DFT results

titanium(IV) oxide (P6222) | r²SCAN (remark: doubtful) | hole effective mass mh* harmonically averaged over directions: 1.691 m_e [experiment: TiO2 (anatase, I41/amd): hole mass = 0.8 m_e]
Ge3Si (R3m), +2.4% shear strain between [0001] and [11-20] | Tersoff (force field) (remark: without LO-TO splitting) | top zone-centre optical mode: 432 cm-1
2H-tungsten(IV) selenide | LDA | calculated band gap: 0.8 eV [experiment: band gap = 1.2 eV (2H)]
iron orthotantalate (P21/c) | LDA+U (remark: not the ground state) | magnetic moment: 0.8 μ_B/atom
intermetallic Ni3Ag3Sn2 (Pmm2), +1% biaxial strain in the (010) plane, other dimensions held | GGA-PBEsol | DOS near EF (about ±0.2 eV): 0.625 states/eV per atom | strain energy: 2.715 meV atom⁻¹ | ⟨σ∥⟩ (tension positive): 2.821 GPa
SnGeSc2Sb2S8 (C222), +1.5% biaxial strain in the (001) plane | GGA-PBEsol | calculated Eg^dir: 0.237 eV
platinum germanide Pt2Ge (P63/mmc), at 4.5 GPa | SevenNet-0 (machine-learned potential) (remark: doubtful: it relaxed to a cell whose proportions differ from the given one's by over 8%) | volume per atom: 15 A^3/atom
zincblende tantalum(IV) carbide, at 3 GPa | GGA-PBE | volume per atom: 14 A^3/atom [experiment: TaC (Fm-3m) at ambient pressure: volume = 11.04 Å³/atom (diffraction)]
Au (Im-3m) | EAM (force field) | volume per atom: 17 A^3/atom [experiment: Au (Fm-3m): volume = 16.96 Å³/atom (diffraction)]
strontium zirconium lead oxide Sr2ZrPbO6 (Pmm2) | GGA-PBEsol | volume per atom: 15 A^3/atom
Al3PSb2 (I-4m2) | GGA-PBE (remark: without LO-TO splitting) | top zone-centre optical mode: 374 cm-1
SiSn (P63/mmc) | PET-OMat-S (machine-learned potential) | ΔE relative to P3m1: 227.4 meV atom⁻¹
TiW (Cmmm), +1.5% uniaxial strain along [010] | EAM (force field) | volume per atom: 17 A^3/atom
Fe2Co3Pd3 (Fmmm) | EAM (force field) (remark: without LO-TO splitting) | top zone-centre optical mode: 268 cm-1
wurtzite indium monoarsenide | GGA-PBE (remark: doubtful) | Voigt–Reuss–Hill shear modulus: 23.48 GPa | modulus of elasticity (Hill average): 60.62 GPa | stiffness matrix element C11: 81.49 GPa | stiffness matrix element C12: 37.33 GPa | stiffness matrix element C13: 24.86 GPa | stiffness matrix element C33: 97.59 GPa [experiment: InAs (F-43m): shear modulus = 28 GPa, Young's modulus = 76 GPa (polycrystal)]
CdHgSTe (P3m1) | Stillinger-Weber (force field) (remark: without LO-TO splitting) | top zone-centre optical mode: 328 cm-1